Calculated properties

Ca₂Co₂I (space group P6₃/mmc) by r2SCAN => bulk modulus 49 GPa
AgCdAlTe₃ (space group I4̄2d), elements: metals by r2SCAN => energy of the cheapest swap of two unlike atoms 0.20 eV
YZr₃N₄ (space group Pm3̄m), neutral N vacancy (VN), N-rich by r2SCAN => defect formation energy 3.47 eV
TiBe₄ (211) surface (space group I4/mmm) by r2SCAN => surface energy 2.40 J/m²
MgS₂O₇ (space group P1̄) by r2SCAN => density 2.46 g/cm³, energy above competing phases -72 meV/atom, cohesive energy 4.54 eV/atom
hexagonal close-packed Ti by PBEsol => energy of formation 0.01 eV per atom
BaMgBiF (space group P4/nmm), Rb substituting for Ba (RbBa) by the study of a defect (r2SCAN+rVV10, against HSE06's band edges) => defect's formation energy in mid-gap, under the growth that favours it 0.56 eV
Sc₂Pt₃Si₂ (201) surface (space group Pbam) by r2SCAN => work function 4.38 eV
HgCd₂Te₃ (010) surface (space group Cc) by band alignment in G0W0 (on r2SCAN's bands) => ionisation energy by G0W0 at the most stable face 6.06 eV, electron affinity by G0W0 5.01 eV
Sc₂Pd₂In (101) surface (space group P4₂/mnm) by r2SCAN => work function 3.85 eV
CoPt₃Si₈ (space group Pm3̄m) by LDA => volume 14.7 Å³ per atom
Co(C₅H₃ON₄)(N₃)·H₂O (space group P2₁/c) by r2SCAN+rVV10 => energy of formation -0.02 eV per atom
BaAs₂P (space group C2/m) by r2SCAN+rVV10 => bulk modulus 45 GPa
ZnSiAsP (space group I212121) by HSE06 => calculated band gap 1.81 eV
Y₄Pd₃Si (space group Pmm2) by r2SCAN+rVV10 => net moment 0.00 μB per atom
CaCuSn3 (space group I4mm) by r2SCAN+rVV10 => mean surface energy of the equilibrium shape 0.611 J/m², share of the equilibrium shape on its main form of face 47 %, flatness of the equilibrium shape 1, elongation of the equilibrium shape 1.12, sphericity of the equilibrium shape 0.96, formation energy of a 5 nm particle -0.141 eV per atom
CoF2 (space group P42/mnm) by r2SCAN+U => shear modulus 31 GPa, Young's modulus 86 GPa [expt.: shear modulus 37.71 GPa (rutile, 298 K, Hill average from single-crystal elastic constants, ultrasonic pulse)]
Zr₁₅WO₃₂ (space group I4̄2m) by r2SCAN (remark: the magnetic order is undecided) => net moment 0.04 μB per atom
CsZnScS₃ (space group Cmcm) by r2SCAN+rVV10 => density 3.82 g/cm³, energy above competing phases -18 meV/atom, cohesive energy 4.35 eV/atom
Nb5Mo (space group C2/m) by r2SCAN => energy of formation -0.04 eV per atom
AgInTe2 (space group I-42d), no spin by r2SCAN+rVV10 => volume 33.4 Å³ per atom [expt.: AgInTe2 (I-42d): volume 33.02 Å³/atom (diffraction)]
Li₂HgSiSe₄ (space group I4̄2m) by r2SCAN+rVV10 => density 4.92 g/cm³, energy above competing phases -10 meV/atom, cohesive energy 3.28 eV/atom
Ti₃ZnN (space group Cmcm) by r2SCAN => density 5.48 g/cm³, energy above competing phases -25 meV/atom, cohesive energy 5.07 eV/atom, states at Fermi level 0.66 per eV per atom
Zr₃NbO (110) surface (space group Pm3̄m) by r2SCAN+rVV10 => surface energy 2.17 J/m²
Nb₂Cu₃Ga (space group P6₃/mmc) by r2SCAN => density 8.83 g/cm³, energy above competing phases 65 meV/atom, cohesive energy 4.68 eV/atom, states at Fermi level 0.89 per eV per atom
Cu6Sn5 (space group C2/c) by r2SCAN => volume 17.7 Å³ per atom [expt.: volume 17.78 Å³/atom (diffraction)]
Fe₂NiB (101) surface (space group Pnma) by r2SCAN => surface energy 2.43 J/m²
Sc₃MgCu₄ (space group R3̄m) by r2SCAN => shear modulus 47 GPa, Young's modulus 120 GPa
Sr₃AsP₂ (space group P6̄2m) by HSE06 => energy of formation -1.17 eV per atom
AgCuAl₂Te₂Se₂ (space group C2) by r2SCAN+rVV10 => bulk modulus 60 GPa
trigonal Na₃InCl₆ by HSE06 => volume 26.2 Å³ per atom
Ba4Zn3Al (space group Pmm2) by r2SCAN => energy of formation -0.20 eV per atom